Computed values

According to r²SCAN-L, ordered In$_{0.5}$Ga$_{0.5}$N [P3m1, no. 156] (-2% axial strain in the [0001] direction) has a theoretical smallest direct gap of 0.490 eV. Experiment gives In0.5Ga0.5N (alloy, wurtzite, P63mc) a band gap of 1.75 eV (film, 295 K, optical absorption).
At the r²SCAN0+SOC level, O$_4$Sr$_2$Ti [Pbam, no. 55] shows a theoretical smallest direct gap of 5.312 eV.
According to HISS, Cd$_3$S$_2$Se [Imm2, no. 44] has a theoretical smallest direct gap of 2.271 eV.
According to HSE, ordered Cs$_{0.4}$Li$_{0.6}$I [C2/m, no. 12] (pressure: 8 GPa) has a theoretical smallest direct gap of 4.836 eV.
At the HSE level, tetragonal zircon BiO$_4$V shows a theoretical smallest direct gap of 3.732 eV.
According to HSE, NaYAs2O7 [C2] (+2% uniaxial strain along [100], other dimensions held) has a theoretical smallest direct gap of 5.810 eV.
According to M06-SX, hexagonal O$_3$Y$_2$ [P$\bar{3}$m1, no. 164] (+2.25% strain along [1$\bar{1}$00], no Poisson relaxation) has a theoretical smallest direct gap of 6.172 eV. When unstrained O3Y2 (Ia-3) is measured, the band gap is 5.6 eV (approximate).
According to HSE, Ge$_2$Hg$_2$P$_3$Sb [C2, no. 5] (using the Cd$_2$Ge$_2$P$_3$Sb cell parameters) has a theoretical smallest direct gap of 0.259 eV.
At the HSE level, FeSi$_2$ [P4$_2$/mnm, no. 136] shows a theoretical smallest direct gap of 1.885 eV. Measurements on FeSi2 (β, Cmce) find a smallest direct gap of 0.87 eV (298 K, optical measurements).
According to HSE06+D3, alpha-N [Pa$\bar{3}$, no. 205] (pressure: 3 GPa) has a theoretical smallest direct gap of 9.070 eV. In the lab, N2 (Pa-3) shows an optical gap of 8.5 eV (film, 6 K, VUV absorption).
At the r²SCANh level, ordered CdSe$_{0.25}$Te$_{0.75}$ [Pm, no. 6] shows a theoretical smallest direct gap of 1.443 eV.
According to HSE, double perovskite La$_2$MgO$_6$Ti has a theoretical smallest direct gap of 5.008 eV.
At the HSE06+D3(BJ) level, tetradymite-type Sb$_2$SeTe$_2$ (sheared by +2.25% between the [1$\bar{1}$00] and [0001] axes) (remark: doubtful: the gap is so narrow that the bands may be crossed or inverted) shows a theoretical smallest direct gap of 0.051 eV. When unstrained Sb2SeTe2 (R-3m) is measured, the band gap is 0.34 eV (296 K, optical transmission).
At the B3PW91 level, Na2Mg2PBi [P4mm] shows a theoretical smallest direct gap of 1.516 eV.
At the DD-r²SCANH level, Ca$_2$NPSr [P4/mmm, no. 123] shows a theoretical smallest direct gap of 1.456 eV.
At the DD-RSH-CAM level, CsPbIrH6 [P3m1] (on the lattice of RbPbIrH6) shows a theoretical smallest direct gap of 3.966 eV.